Simulation summary

## N2O3Rb2S3 (space group Pm, monoclinic)
DFT (PBEsol) results
calculated band gap: 1.14 eV

## N2SiZn (space group P3m1, trigonal), (11-20) face, 4.6 Å thin film
DFT (PBE) results
calculated band gap: 1.12 eV

## Al2GeO7Si (space group Cm, monoclinic), (010) face, 3.9 Å thin film
PBE0@PBE results
remark: doubtful: the cell's symmetry or starting geometry may have kept it from a lower structure
calculated band gap: 3.76 eV

## AsO6PbSb (space group P312, trigonal), (11-20) face, 7.8 Å thin film
r2SCAN meta-GGA results
calculated band gap: 2.91 eV

## orthorhombic tridymite (SiO2) (space group C2221), (110) surface, 13.1 Å film
HSE06@PBE results
calculated band gap: 3.46 eV
experimental value: bulk SiO2 (amorphous, fused silica): band gap 9.0 eV (298 K)

## orthorhombic GeSe, two-dimensional crystal, 2 layers thick
DFT-LDA results
calculated band gap: 1.00 eV
experimental value: GeSe (Pnma): band gap 1.26 eV (nanostructure, 4 layers, diffuse reflectance)

## HfO6Pb2Ti (space group P4mm, tetragonal)
mBJ results
calculated band gap: 3.24 eV

## K3AuSi4 (space group Pmmn)
HSE06@PBE results
calculated band gap: 1.22 eV

## GeMgO4Sn2 (space group Pm, monoclinic), two-dimensional crystal, 2 layers thick
r²SCAN+rVV10 results
calculated band gap: 1.64 eV

## chalcopyrite As2GeMg, (110) face, 8.4 Å thin film
HSE06 hybrid DFT results
calculated band gap: 1.49 eV

## Sb2Se3 (space group Pnma, orthorhombic), two-dimensional crystal, 1L
PBE0@PBE results
calculated band gap: 1.98 eV
experimental value: bulk Sb2Se3 (orthorhombic, Pnma): band gap 1.2 eV

## AlSe (space group C2/m, monoclinic)
HSEsol results
calculated band gap: 1.89 eV

## NaCl-type OSr, (110) face, 3.6 Å thin film
HSE06@PBE results
calculated band gap: 3.18 eV
experimental value: bulk OSr (Fm-3m): band gap 5.8 eV

## zinc-blende CdS (space group F-43m), (110) surface, 14.4 Å film
r2SCAN meta-GGA results
calculated band gap: 1.86 eV
experimental value: bulk CdS (sphalerite, F-43m): band gap 2.42 eV (298 K)

## CsI3 (space group Pnma, orthorhombic), (001) face, 15.1 Å thin film
HSE06@PBE results
calculated band gap: 2.76 eV
experimental value: bulk CsI3 (Pnma): band gap 1.79 eV (single crystal)

## BN (space group F-43m, cubic)
GLLB-SC results
calculated band gap: 6.63 eV
experimental value: band gap 6.4 eV (zincblende, 300 K)